Computed values

Within r2SCAN+rVV10, Cr2Ir (Fd-3m) is found to have a volume of 12 Å³ per atom.
Within r2SCAN meta-GGA, ordered InAs0.375Sb0.625 (C222, #21) (uniaxial strain ε = -0.8% along [100]) is found to have a volume of 26 Å³ per atom.
Measurements on unstrained Ta2C (P-3m1) find a volume of 13.77 Å³/atom (293 K, diffraction). anti-CdI2-type Ta2C (biaxial ε∥ = +1.5%, (11-20) plane) was studied in r2SCAN meta-GGA, where its volume equals 14 Å³ per atom.
B6NP4As (P3m1) (at 5 GPa) was studied in DFT (PBEsol), where its volume equals 11 Å³ per atom.
In the lab, unstrained TiSi2 (Fddd) shows a volume of 14.14 Å³/atom (diffraction). C40 TiSi2 (P6222, #180) (biaxial ε∥ = -1%, (10-10) plane) was studied in r2SCAN meta-GGA, where its volume equals 14 Å³ per atom.
Within r2SCAN meta-GGA, HgPb6STe6 (R3m, #160) is found to have a volume of 33 Å³ per atom.
Within r2SCAN meta-GGA, AlCo4Mn3 (Cmmm, #65) (Cmmm-type order, 33% pairs of dissimilar atoms) is found to have a volume of 11 Å³ per atom.
Within SevenNet-0 (machine-learned potential), SrMg4Ge3 (P4/mmm) is found to have a volume of 23 Å³ per atom.